First-principles data

Crystal & Space group & System & lab value & Theory & Remark & Result \\
\hline
SiC (carborundum) & P6$_3$ & - & - & G₀W₀@r²SCAN & - & calculated direct QP gap (G₀W₀+SOC) 4.24 eV; calculated E$_g$,dir − E$_g$ (G0W0+SOC) 0.51 eV \\
HfSiO$_4$ (hafnium(IV) silicate) & I4$_1$/amd & temperature: 300 & thermal conductivity 13.3 W/(m K) (polycrystal, 97.6% dense, 303 K, laser flash and hot disk) & r2SCAN & - & phonon thermal conductivity κ$_{ph}$ in the direction where it is highest, from the Boltzmann equation with r2SCAN at 300 K 22.16 W m⁻¹ K⁻¹; κ$_L$ (avg., isotopically pure, 300 K, r2SCAN-BTE) 20.43 W m⁻¹ K⁻¹; r2SCAN BTE 4ph share of heat-carrying phonon scattering at T = 300 K 3.0 %; cutoff MFP giving half of the total lattice thermal conductivity at 300 K by the BTE with the r2SCAN meta-GGA 88.6 nm; lattice thermal conductivity κ$_a$ at 300 K from r2SCAN BTE calculations 19.35 W m⁻¹ K⁻¹; BTE-calculated b-direction phonon thermal conductivity κ$_{ph}$ at 300 K in r2SCAN 19.35 W m⁻¹ K⁻¹ \\
Hf$_2$Zr$_2$CuAu & P4/mmm & - & - & r2SCAN & - & cell volume per atom 19.8 Å³/atom \\
InBP$_2$ & I$\bar{4}$2d & temperature: 300, bands: hse06, carriers: holes, doping: 19 & - & strained cells' stresses (r²SCAN+rVV10) & - & AMSET input longitudinal modulus 200 GPa \\
Rb$_2$In$_2$TeS$_3$ & C2/c & - & - & Meep, on r²SCAN+rVV10 with the gap of HSE06 & - & extinction ratio of the wire grid at 193 nm 30.7 dB; WGP transmittance at 193 nm 27 % \\
Po$_5$Te$_4$I & I4/mmm & - & - & r²SCAN+rVV10 & - & calculated density 7.95 g/cm^3; energy above the lowest-energy combination of other phases 105 meV atom⁻¹; cohesive energy 2.31 eV/atom; electronic density of states at the Fermi level N(E$_F$) 0.43 per eV per atom \\
CuAgP$_4$ & Pc & - & - & r2SCAN & - & bulk modulus 88 GPa \\
ZnSnN$_2$ (zinc tin nitride) & P$\bar{4}$m2 & (201) face & - & r2SCAN & may be polar & surface energy σ 1.95 J m-2 \\
Mg2NiGa & F-43m & - & - & r2SCAN & - & calculated electronic band gap 0.00 eV \\
Gd$_2$Sn$_2$O$_7$ (gadolinium stannate) & Fd$\bar{3}$m & temperature: 300 & - & Boltzmann equation in PET-OMat, on a structure that the potential relaxed and DFT didn't & - & mean phonon thermal conductivity κ$_{ph}$ at 300 K from the Peierls-Boltzmann equation with a learned interatomic potential 3.04 W m⁻¹ K⁻¹; lattice thermal conductivity along the most conductive direction at 300 K from the Boltzmann transport equation with a machine-learned potential 3.04 W m⁻¹ K⁻¹; lattice thermal conductivity along the least conductive direction at 300 K (BTE, machine-learned potential) 3.04 W m⁻¹ K⁻¹; ratio of largest to smallest principal lattice thermal conductivity at 300 K from the phonon Boltzmann equation with a machine-learnt potential 1.00; κ$_L$,avg (300 K, isotopically pure, BTE, MLIP) 3.06 W m⁻¹ K⁻¹; average fractional linewidth Γ/ω at T = 300 K from the phonon BTE with an ML potential 4.01 % \\
Si16BC14N & P-42m & - & - & r2SCAN & - & cell volume per atom 10.4 Å³/atom \\
Ti$_2$CuC & P6$_3$/mmc & - & - & r2SCAN & - & shear modulus μ 37 GPa; Young's modulus of elasticity 102 GPa \\